Computed values

Mg₃ZnSeTe₃ in Cm, +1.5% equibiaxial strain in (100), other strain components zero by PBEsol (remark: without LO-TO splitting) -> ω_max(Γ) 277 cm^-1
InAlPBi in Pmc2₁ by optB88-vdW -> average volume per atom 29.1 A^3/atom
hexagonal magnesium diboride by r2SCAN+rVV10 -> average volume per atom 9.5 A^3/atom; vs lab value: volume = 9.68 Å³/atom (diffraction)
1T-platinum(IV) sulfide, under 1.5 GPa by r2SCAN+D3(BJ) -> relative change in volume ΔV/V0 -4.676 %
CaScNi₂Al₄ in Amm2 by HSE06 (remark: doubtful: it includes the strain energy of another functional's geometry) -> E_f -0.57 eV per atom
Ga₆Se₅S in Cm by LDA -> harmonic mean of the directional hole effective masses 0.199 m_0, GaS–GaSe mixing energy (R-3m endmembers as reference) 2.028 meV per atom
Hf3TiBi2P2 in P3m1 by PBEsol -> density of states within about 0.2 eV of the Fermi energy 0.290 states/eV per atom, Hill shear modulus 67.48 GPa, Hill-averaged Young's modulus 170.4 GPa, C11 179.3 GPa, C12 78.96 GPa, C13 92.60 GPa
Al3PAs2 in I-4m2 by GW (G₀W₀@HSE06) -> calculated E_gap 2.40 eV